Simulation summary

At the r²SCAN level, Nd13Co18H24 (space group P4/mmm) shows an atomic volume of 13 Å³/atom.
At the r²SCAN level, Ba2La2NiAs4 (space group Pmmn) shows an atomic volume of 30 Å³/atom.
When CaSiO3 (P-1) is measured, the volume is 13.36 Å³/atom (diffraction). According to r²SCAN, CaSiO3 (space group Imma) has an atomic volume of 9 Å³/atom.
According to r²SCAN, Cu4MoO5 (space group P4mm, tetragonal) (spin-unpolarized) has an atomic volume of 16 Å³/atom.
Experimentally, RbNbO3 (P-1) has a volume of 17.24 Å³/atom (diffraction). At the r²SCAN level, rubidium niobate (space group Cc, monoclinic) shows an atomic volume of 16 Å³/atom.
According to r²SCAN, Y2CoTi2N5 (space group C2/m, monoclinic) has an atomic volume of 12 Å³/atom.
According to r²SCAN+U, ZnNiO2 (space group R-3m, rhombohedral) has an atomic volume of 9 Å³/atom.
At the r²SCAN level, YMo2N5 (space group Pnc2) shows an atomic volume of 16 Å³/atom.
According to r²SCAN, Mo3In (space group Pm-3n, cubic) has an atomic volume of 16 Å³/atom.
According to r²SCAN, V2HF3 (space group Amm2, orthorhombic) has an atomic volume of 11 Å³/atom.
In the lab, NaBaCr2F9 (P21/c) shows a volume of 13.15 Å³/atom (diffraction). According to r²SCAN+U, NaBaCr2F9 (space group P21/c) has an atomic volume of 13 Å³/atom.
At the r²SCAN+rVV10 level, YNbPd2Se5 (space group Pmm2) shows an atomic volume of 22 Å³/atom.
According to r²SCAN+rVV10, SrHf2CoP4 (space group R3m, rhombohedral) has an atomic volume of 19 Å³/atom.
At the r²SCAN+rVV10 level, MnRh2O5H (space group P-6m2, hexagonal) shows an atomic volume of 10 Å³/atom.
According to r²SCAN, NbPdZn2 (space group P4/mmm, tetragonal) has an atomic volume of 15 Å³/atom.
At the r²SCAN level, CuHfF2 (space group P2/c) shows an atomic volume of 13 Å³/atom.
According to r²SCAN, In2HfO5 (space group P21/c, monoclinic) has an atomic volume of 13 Å³/atom.
At the r²SCAN level, BiCu(CO3)2 (space group P21, monoclinic) shows an atomic volume of 13 Å³/atom.
According to r²SCAN+U, NbV2O6 (space group P1, triclinic) has an atomic volume of 11 Å³/atom.
According to r²SCAN+rVV10, ScZr2NbFe8 (space group P3m1, trigonal) has an atomic volume of 14 Å³/atom.
At the r²SCAN level, SrNi4Si (space group C2/m, monoclinic) shows an atomic volume of 15 Å³/atom.
According to r²SCAN, Fe3Ni24Ge5 (space group Pm-3m, cubic) has an atomic volume of 11 Å³/atom.
According to r²SCAN+rVV10, GeSbBr8 (space group C2, monoclinic) has an atomic volume of 34 Å³/atom.
In the lab, Nb12O29 (C2/m) shows a volume of 13.96 Å³/atom (diffraction). According to r²SCAN, monoclinic Nb12O29 has an atomic volume of 14 Å³/atom.
At the r²SCAN level, BeSi2O5 (space group Pnma) shows an atomic volume of 9 Å³/atom.
According to r²SCAN, Ti5Mn7N2 (space group I-4m2, tetragonal) has an atomic volume of 13 Å³/atom.
According to r²SCAN+U, GaTiO3 (space group Pbca) has an atomic volume of 12 Å³/atom.
At the r²SCAN+rVV10 level, RuSi2O7 (space group P2, monoclinic) shows an atomic volume of 13 Å³/atom.
According to HSE06+D3, Fe2PdS4 (space group P21/c) has an atomic volume of 19 Å³/atom.
At the r²SCAN level, ZnSiN2 (space group I-42d) shows an atomic volume of 10 Å³/atom.
According to r²SCAN, NaPb3PmO5 (space group P-1, triclinic) has an atomic volume of 22 Å³/atom.
According to r²SCAN+U, MnTiVO4 (space group Imma, orthorhombic) has an atomic volume of 11 Å³/atom.